Computed values

Task: estimate the PET-MAD-S 1.6 (machine-learned potential) result for B1 rubidium fluoride.
Answer: volume 22.2 Å³/atom
When it is measured, the volume is 22.43 Å³/atom (diffraction).

Q: What does optB86b-vdW give for Mo3WS8 in Pmm2 (+2% (010) biaxial strain)?
A: The hole mass (harmonic mean over directions) is 0.687 m_e.

Task: estimate the LDA (VWN) result for MoWS3Te in P3m1 (+3% biaxial strain in (0001), no Poisson relaxation).
Answer: calculated band gap 0.00 eV

Task: estimate the MACE-MPA-0 (machine-learned potential) result for BaGeO2S in P4/mmm (remark: without LO-TO splitting).
Answer: highest zone-center phonon frequency 308 cm-1

Task: estimate the r2SCAN meta-GGA result for germanium nitride (Ge3N4) in P31c.
Answer: formation energy -0.16 eV/atom
As measured, Ge3N4 (phase not stated) has a formation enthalpy of -15.1 kcal/mol, or -0.0935 eV/atom (298 K).

Task: estimate the DFT (PBEsol) result for NbTaLi2O6 in R-3 (remark: without LO-TO splitting).
Answer: highest zone-center phonon frequency 888 cm-1

Q: What does DFT (PBEsol) give for LiSbS2 in C2/c (+1% biaxial strain in the (100) plane, other dimensions held)?
A: The energy relative to the unstrained cell is 0.904 meV/atom and the mean in-plane stress, positive in tension is 0.850 GPa.

Task: estimate the MACE-MPA-0 (machine-learned potential) result for ZrMg2SiO6 in R3.
Answer: bulk modulus 141 GPa

Task: estimate the r2SCAN meta-GGA result for Ag3VO4 in I-42m.
Answer: mean electron effective mass 0.67 m_e

Q: What does rVV10 give for Sn5Ge3O8 in P4mm (P4mm ordering, 33% unlike pairs)?
A: The volume is 17.3 Å³/atom.

Q: What does DFT (PBE) give for Sn2MgSSe2 in P-3m1?
A: The formation energy is -0.66 eV/atom.

Q: What does HSE06@PBE give for BiSbTe3 in P3m1 (pressure: 1 GPa)?
A: The calculated smallest direct gap is 0.421 eV.

Q: What does r2SCAN meta-GGA give for VLi3Na2O5 in C2/c?
A: The largest spin moment on one atom is 0.000 μB.

Q: What does DFT (PBE) give for beta′-ZnAg in Pm-3m?
A: The elastic constant C44 is 56.03 GPa and the Poisson's ratio (Hill average) is 0.395.
In the lab, it shows a C44 of 54.8 GPa (ultrasonic pulse-echo data of Matsuo 1980).

Q: What does AM05 give for GeSiO4 in F-43m?
A: The Poisson's ratio (Hill average) is 0.363, the longitudinal speed of sound in a polycrystal is 8.540 km/s, the transverse speed of sound in a polycrystal is 3.959 km/s and the elastic Debye temperature is 494.4 K.

Q: What does r2SCAN meta-GGA give for WCo3Li4O8 in R-3m?
A: The calculated gap between filled and empty bands at the mesh's k-points, which can be wider than the band gap (0 if under 0.1 eV) is 1.23 eV.

Q: What does DFT-LDA give for InAgCl4 in C2/m (-0.75% (100) biaxial strain)?
A: The volume is 23.0 Å³/atom.

Q: What does MACE-MPA-0 (machine-learned potential) give for copper aluminum oxide (CuAlO2) in P3m1?
A: The bulk modulus is 91 GPa.
When CuAlO2 (R-3m) is measured, the bulk modulus is 200 GPa (high-pressure X-ray diffraction).

Q: What does DFT-LDA give for wurtzite cadmium telluride?
A: The volume is 33.2 Å³/atom.
In the lab, CdTe (F-43m) shows a volume of 34.01 Å³/atom (diffraction).

Task: estimate the DFT (PBE) result for Al4AsPSb2 in Pm.
Answer: bulk modulus 60 GPa

Task: estimate the HSE06 hybrid DFT result for Sr3BPO3 in P6_3/mmc (in the Ba3BPO3 lattice).
Answer: calculated smallest direct gap 2.478 eV

Task: estimate the vdW-DF-C09 result for L11 PtCo.
Answer: density of states within about 0.2 eV of the Fermi level 1.126 states/eV per atom, mean Fermi velocity 3.712 10⁵ m/s, spin polarisation near the Fermi level -66.69 % and largest spin moment on one atom 1.862 μB
As measured, PtCo (P4/mmm) has an ordered moment of 1.7 μB (powder, for Co, neutron diffraction).

Q: What does MACE-MPA-0 (machine-learned potential) give for TiSnPb2O6 in Fm-3m (pressure: 3 GPa)?
A: The volume is 13.0 Å³/atom.

Task: estimate the PET-OMat-S (machine-learned potential) result for MoW2Si6 in C222 (remark: without LO-TO splitting).
Answer: highest zone-center phonon frequency 414 cm-1

Task: estimate the DFT (PBE) result for HfTiCN in R3m (ε_[1-100] = +3.6%, uniaxial).
Answer: volume 11.3 Å³/atom

Task: estimate the DFT (PBE) result for TaCu3As2I2 in Cmm2 (pressure: 6 GPa).
Answer: volume 22.2 Å³/atom

Q: What does SevenNet-0 (machine-learned potential) give for Al2ScYN4 in P2/m?
A: The shear modulus (Hill average) is 84.96 GPa and the Young's modulus (Hill average) is 226.6 GPa.

Q: What does DFT (PBEsol) give for a sheet of NbW2S5Se (remark: doubtful)?
A: The work function is 5.78 eV.

Task: estimate the TPSS result for VTaSe5 in I4mm.
Answer: net magnetic moment 0.14 μB/atom

Q: What does r2SCAN meta-GGA give for Al3YN4 in Cmmm?
A: The calculated smallest direct gap is 2.256 eV.

Q: What does EAM (force field) give for Al3NiCu in P3m1?
A: The lowest optical phonon at the zone centre (negative if imaginary) is 108.3 cm⁻¹.

Task: estimate the DFT (PBE) result for TaNb2N3 in P-6m2.
Answer: volume 10.9 Å³/atom